First-principles data

[HSEsol] Sb2SSeTe(010) surface [P2_1/m, no. 11], 4.1 Å thick film: computed band gap = 2.34 eV
[HSE06@PBE] MoSTe, sheet: computed band gap = 1.54 eV
[HSEsol] AgCuBr2 [R3m], (11-20) surface, 8.4 Å film: computed band gap = 2.40 eV
[PBE0] WMoS2Se2 [Pm]: computed band gap = 2.15 eV [expt.: WMoS2Se2 (alloy, P63/mmc): optical gap 1.74 eV (nanostructure, UV-Vis absorbance)]
[r2SCAN meta-GGA] ZnCdSeTe [Cm, no. 8]: computed band gap = 0.65 eV
[HSE06 hybrid DFT] bromargyrite (silver bromide): computed band gap = 2.04 eV [expt.: band gap 2.5 eV (powder, UV-vis diffuse reflectance)]
[HSE06@PBE] orthorhombic tin monosulfide [Pnma, no. 62], isolated sheet, 3-layer-thick film: computed band gap = 1.55 eV [expt.: SnS (Pnma): optical gap 1.41 eV (film, 4 layers, 1.8 nm, optical absorbance)]
[DFT (PBE)] La3YZr4O14 [R-3m]: computed band gap = 3.72 eV
[DFT-LDA] orthorhombic Cu2GeSe3 [Imm2]: computed band gap = 0.00 eV [expt.: band gap 0.78 eV]
[DFT (PBEsol)] Al4Ni3Ag [R-3m, no. 166]: computed band gap = 0.00 eV
[DFT (PBEsol)] AlCu(100) surface [C2/m, no. 12], 3.8 Å thick film: computed band gap = 0.00 eV [expt.: bulk AlCu (body-centered orthorhombic): band gap 0 eV (metallic, no gap)]
[RPBE] CoCu2 [I4/mmm, no. 139]: computed band gap = 0.00 eV